{"formula": "PbCd₄Se₅", "sg": "Imm2, orthorhombic", "xc": "PBE", "mean electron effective mass [electron masses]": 0.84}
{"formula": "TiRuBi", "sg": "P6̄2m, hexagonal", "case": "at 2 GPa", "xc": "RPBE", "density of states within about 0.2 eV of the Fermi level [states/eV per atom]": 0.946}
{"formula": "CrGaF₅", "sg": "Immm, orthorhombic", "xc": "LAK", "largest spin moment on one atom [μB]": 3.747}
{"formula": "SnGeSi₂O₈", "sg": "P2/m, monoclinic", "xc": "PBEsol", "hole mass (harmonic mean over directions) [m_e]": 1.312, "shear modulus (Hill average) [GPa]": 145.5, "Young's modulus (Hill average) [GPa]": 366.9}
{"formula": "Pt₄Pd", "sg": "R3̄m, rhombohedral", "case": "+1.6% equibiaxial strain in (0001)", "xc": "PBE", "strain normal to the (0001) plane [%]": -1.759}
{"formula": "TiNbAlC", "sg": "P-6m2", "case": "+2% uniaxial strain along [0001]", "xc": "PBEsol", "volume [Å³ per atom]": 14}
{"formula": "SnHf₂O₆", "sg": "C222, orthorhombic", "xc": "PBEsol", "volume [Å³ per atom]": 24}
{"formula": "K₆Na₈Mn₂O₉", "sg": "P3̄, trigonal", "xc": "r2SCAN", "net magnetic moment [μB per atom]": 0.4}
{"formula": "TiSiO₄", "sg": "F4̄3m, cubic", "xc": "PBEsol", "lowest optical phonon at the zone centre (negative if imaginary) [cm⁻¹]": 18.82, "mean electronic relative permittivity": 2.597, "long-wavelength refractive index (mean over directions)": 1.612, "birefringence (extraordinary less ordinary index)": 0.000}
{"formula": "GeSiO4", "sg": "P63mc", "xc": "PBE", "computed band gap [eV]": 4.1}
{"formula": "SnZrSe₂Te₂", "case": "nanosheet, -1.2% equibiaxial in-plane strain", "xc": "PBE", "mean distance to the nearest neighbour [Å]": 2.781, "height between the outermost atoms [Å]": 3.789, "shortest distance from Te to its first shell of neighbours [Å]": 2.908, "longest distance from Te to its first shell of neighbours [Å]": 3.015}
{"formula": "CaMg2Bi2", "sg": "P-3m1", "case": "+3% uniaxial strain along [0001]", "measured": "unstrained CaMg2Bi2 (P-3m1): volume 29.57 Å³/atom (173 K, diffraction)", "xc": "r2SCAN", "volume [Å³ per atom]": 31}
{"formula": "IrMoO₄", "sg": "Cmmm, orthorhombic", "case": "at 20 GPa", "xc": "PBE", "remark": "not the ground state", "net magnetic moment [μB per atom]": 0.2}
{"formula": "EuCo₂Al₉", "sg": "P6/mmm, hexagonal", "case": "+4.5% uniaxial deformation along [11̄00]", "xc": "PBE", "density of states within about 0.4 eV of the Fermi level [states/eV per atom]": 0.532, "spin polarisation near the Fermi level [%]": 53.35, "largest spin moment on one atom [μB]": 6.603, "energy relative to the unstrained cell [meV/atom]": 13.06, "uniaxial stress, positive in tension [GPa]": 5.427}
{"formula": "Sr₂YFe₃O₈", "sg": "P4/mmm, tetragonal", "xc": "PBE+U", "formation energy [eV per atom]": -2.6}
{"formula": "AuAlTi₂O₆", "sg": "Pmm2, orthorhombic", "xc": "PBE", "mean electron effective mass [electron masses]": 3.06}
{"formula": "Ag₃Cu₃SnSb", "sg": "Pmm2, orthorhombic", "case": "at 8 GPa", "xc": "PBEsol", "lattice constant a [Å]": 4.397, "lattice constant b [Å]": 5.674, "lattice constant c [Å]": 4.936, "density [g/cm³]": 10.18, "mean distance to the nearest neighbour [Å]": 2.724, "shortest distance from Ag to its first shell of neighbours [Å]": 2.705}
{"formula": "Ta₃WC₄", "sg": "R3̄m, rhombohedral", "case": "at 5 GPa", "xc": "PBEsol", "lattice constant a [Å]": 3.109, "lattice constant c [Å]": 30.41, "density [g/cm³]": 15.16, "mean distance to the nearest neighbour [Å]": 2.190, "shortest distance from C to its first shell of neighbours [Å]": 2.175, "longest distance from C to its first shell of neighbours [Å]": 2.209}
{"formula": "MnZn₃", "sg": "P4/mmm, tetragonal", "case": "+0.75% equibiaxial strain in (100)", "measured": "unstrained MnZn3 (α): ordered moment 2.5 μB (for Mn, neutron diffraction)", "xc": "revPBE", "density of states within about 0.4 eV of the Fermi level [states/eV per atom]": 0.431, "largest spin moment on one atom [μB]": 3.118}
{"formula": "CoCu2Ni", "sg": "P3m1", "xc": "PBEsol", "formation energy [eV per atom]": 0.1}
{"formula": "PbHgS₂", "sg": "R3m, rhombohedral", "xc": "LDA", "volume [Å³ per atom]": 29}
{"formula": "Sn₃HfO₈", "sg": "Cmmm, orthorhombic", "case": "cell parameters taken from Sn₃GeO₈", "xc": "HSE06", "computed smallest direct gap [eV]": 3.984}
{"formula": "BN", "sg": "P6̄m2, hexagonal", "case": "+3% equibiaxial strain in (0001)", "xc": "r²SCAN+rVV10", "energy relative to the unstrained cell [meV/atom]": 51.29, "mean in-plane stress, positive in tension [GPa]": 29.65}
{"formula": "ordered ZnS₀.₇₅Se₀.₂₅", "sg": "Pm, monoclinic", "xc": "LDA", "computed band gap [eV]": 1.6}
{"formula": "Sb₂S₃", "case": "nanosheet", "xc": "PBEsol", "mean electron effective mass [electron masses]": 0.20}
{"formula": "KNbO3", "sg": "P4mm", "case": "-1.5% uniaxial strain along [110]", "xc": "LDA", "computed smallest direct gap [eV]": 2.386}
{"formula": "AuO2", "sg": "Cmcm", "xc": "SevenNet-l3i5 (machine-learned potential)", "remark": "doubtful: it includes the strain energy of another functional's geometry", "formation energy [eV per atom]": 0.2}
{"formula": "ordered W₀.₅Mo₀.₅", "sg": "Cmme, orthorhombic", "case": "+0.8% equibiaxial strain in (001)", "xc": "SevenNet-0 (machine-learned potential)", "energy relative to the unstrained cell [meV/atom]": 0.990, "mean in-plane stress, positive in tension [GPa]": 1.144}
{"formula": "CuAg₇O₄", "sg": "R3̄m, rhombohedral", "case": "(101̄0)-plane biaxial strain: +2%, cell clamped out of plane", "xc": "CHGNet 0.3.0 (machine-learned potential)", "energy relative to the unstrained cell [meV/atom]": 4.990, "mean in-plane stress, positive in tension [GPa]": 2.129}
{"formula": "TiBr₃", "case": "nanosheet, ε = +1.5% along the shortest lattice translation, zero transverse strain", "xc": "PBE", "density of states within about 0.2 eV of the Fermi level [states/eV per atom]": 0.530, "spin polarisation near the Fermi level [%]": 99.98, "largest spin moment on one atom [μB]": 0.747, "energy relative to the unstrained cell [meV/atom]": 0.963, "uniaxial stress, positive in tension [N/m]": 0.353}
{"formula": "YHf₂Zr", "sg": "P6̄m2, hexagonal", "case": "at 1 GPa", "xc": "PBEsol", "lattice constant a [Å]": 3.229, "lattice constant c [Å]": 10.30, "density [g/cm³]": 9.586, "mean distance to the nearest neighbour [Å]": 3.119, "shortest distance from Y to its first shell of neighbours [Å]": 3.229, "longest distance from Y to its first shell of neighbours [Å]": 3.279}
{"formula": "Fe2CoPd", "sg": "Pmmm", "case": "-0.5% biaxial strain in the (010) plane", "xc": "PBEsol", "density of states within about 0.4 eV of the Fermi level [states/eV per atom]": 0.798, "spin polarisation near the Fermi level [%]": -57.77, "largest spin moment on one atom [μB]": 2.786, "energy relative to the unstrained cell [meV/atom]": 0.275, "mean in-plane stress, positive in tension [GPa]": -0.818}